According to PBE0@PBE, Cs2AgInCl6 double perovskite in Fm-3m (+4.5% biaxial strain in the (001) plane, other dimensions held) has a calculated smallest valence-to-conduction band gap at the same k-point of 3.069 eV. At the PBEsol level, Au4PF in P-43m shows a harmonic average of the effective mass of holes over crystal directions of 0.220 m_0. At the PBE level, L12 Pt3Fe (remark: not the ground state) shows a net magnetic moment μ of 1.04 μB/atom. As measured, Pt3Fe (disordered, Fm-3m) has a saturation moment per atom of 1 μB (disordered by plastic deformation, 24.9 at.% Fe). According to revTPSS, Pb2ZrNbO6 in P4/mmm has a DOS near EF (about ±0.2 eV) of 0.367 states/eV per atom. According to PBE, tetragonal rutile SnO2 has a lowest ω_opt(Γ) (< 0 if imaginary) of 80.22 cm-1. According to PET-MAD-S 1.6 (machine-learned potential), pyrite-type PtSb2 (remark: without LO-TO splitting) has a highest-frequency Γ mode without LO–TO splitting of 197 cm-1. When PtSb2 (Pa-3) is measured, the highest zone-centre phonon is 202 cm⁻¹ (single crystal, 295 K, far-infrared reflectivity). According to TPSS, Zr2HfTiO8 in P1 has an effective mass of electrons of 2.68 m_0. According to PET-OMat-S (machine-learned potential), Ru2CoNi in P2/m has an enthalpy of formation of 0.37 eV atom⁻¹. At the PBEsol level, ZrCl2 in Fm-3m shows a calculated band gap Eg of 0.00 eV. According to PW91, AgAl in R-3m (CuPt-type starting geometry) (remark: doubtful: it includes the strain energy of another functional's geometry) has an enthalpy of formation of -0.05 eV atom⁻¹. At the EAM (force field) level, FeAu7 in I4/mmm (under uniaxial strain of +2% in the [110] direction) shows an elastic strain energy of 1.269 meV atom⁻¹ and an axial stress under uniaxial loading (tensile positive) of 1.277 GPa. At the PBEsol level, PbSn2SSe2 in P-3m1 ((11-20) plane strained biaxially by -3.6%) shows an elastic strain energy of 24.84 meV atom⁻¹ and a direction-averaged in-plane stress σip (positive for tension) of -4.381 GPa. At the MACE-MPA-0 (machine-learned potential) level, Fe5Co2Ni3 in P4/mmm shows a mean atomic volume of 11.5 Å³ per atom. At the MACE-MPA-0 (machine-learned potential) level, RuNiGe2 in Pmn21 shows a mean atomic volume of 14.5 Å³ per atom. According to LDA, FeSe in Cmme (under uniaxial strain of +3% in the [010] direction) has a net magnetic moment μ of 0.00 μB/atom. At the PBEsol level, PbRu3O8 in C2/m (under uniaxial strain of -3% in the [001] direction) shows a maximum first-shell O–neighbour separation r_max of 2.349 Å and a mean lateral strain ε_lat of 1.344 %.